DFT results

MnI$_2$O$_6$ (P2$_1$, monoclinic) was studied in PBE+U, where its magnetic moment per atom equals 0.00 μB per atom.
Within HSE06, SiGe (Cm, monoclinic) (biaxially strained by +1% in the (001) plane) is found to have a computed E$_g$ (direct) of 1.128 eV.
Within LDA, Pb4SSeTe2 (C2/m) (+1.5% uniaxial strain along [100]) is found to have a strain-induced change in total energy of 0.952 meV atom⁻¹ and a uniaxial stress σ (positive in tension) of 0.719 GPa.
Experiment gives unstrained NbAl3 (DO22, I4/mmm) a density of 4.5 g/cm³ (approximate). Experiment gives unstrained NbAl3 (D0_22, I4/mmm) a = 3.841, c = 8.609 Å. Within GGA-PBEsol, D022 NbAl3 (I4/mmm) (+2.4% uniaxial strain along [001]) is found to have a cell length a of 3.812 Å, a lattice constant c of 8.772 Å, a calculated density of 4.530 g/cc, a ⟨d$_{NN}$⟩ of 2.695 Å, a shortest Nb–neighbor distance in the first coordination shell of 2.695 Å and a longest Nb–neighbour distance in the first coordination sphere of 2.905 Å.
Within PET-OMat-S (machine-learned potential), Pd2NCl (P-4m2) is found to have a heat of formation of 0.15 eV atom⁻¹.
TaNb3Co8 (P3m1) (spins ferromagnetic) was studied in vdW-DF, where its mean density of states in a window of roughly ±0.4 eV centred on E$_F$ equals 1.460 states/eV per atom, its spin polarization ratio near the Fermi energy equals -4.44 % and its highest spin magnetic moment among all atomic sites equals 0.365 μ_B.
Within r²SCAN, AlB3Sb4 (P-43m) (+4.5% shear strain between [001] and [110]) is found to have a strain-induced change in total energy of 9.293 meV atom⁻¹ and a shear stress of 3.178 GPa.
2H-zinc selenide (biaxially strained by +0.75% in the (0001) plane) was studied in PBE+D3(BJ), where its strain-induced change in total energy equals 0.980 meV atom⁻¹ and its mean in-plane normal stress in the tension-positive convention equals 0.939 GPa.
Y$_2$ScAlO$_6$ (P4/mmm, tetragonal) was studied in GGA-PBEsol (remark: doubtful), where its hole effective mass m$_h$* harmonically averaged over directions equals 0.702 m_e.
Within MACE-MPA-0 (machine-learned potential), Ca2MgH4P2O10 (P-1) (-1% biaxial strain in the (001) plane) is found to have a strain-induced change in total energy of 1.090 meV atom⁻¹ and a mean in-plane normal stress in the tension-positive convention of -1.750 GPa.
Within LDA, NaCaHfNbO$_6$ (F$\bar{4}$3m, cubic) is found to have a computed energy gap of 2.49 eV.
WNb (Cmmm, orthorhombic) (same cell size and shape as TaNb) was studied in GGA-PBEsol, where its bulk modulus B$_0$ equals 187 GPa.
Within r²SCAN, HfGeO4 (I-4m2) is found to have a heat of formation of -2.77 eV atom⁻¹.
Experiment gives RbGeBr3 (Pna21) at ambient pressure a volume of 34.80 Å³/atom (diffraction). rubidium germanium bromide (Pm$\bar{3}$m, cubic) (P = 2 GPa) was studied in PET-OMat-S (machine-learned potential), where its V/N equals 32.2 Å³ per atom.
Within PBE+D3, CdZn$_2$Te$_3$ (P3m1, trigonal) is found to have a CBM effective mass of 0.07 m_e.
Within HSEsol, a two-dimensional (2D) nanosheet of BiSbSeTe$_2$ (biaxial strain ε$_∥$ = +1%) is found to have a computed energy gap of 1.01 eV.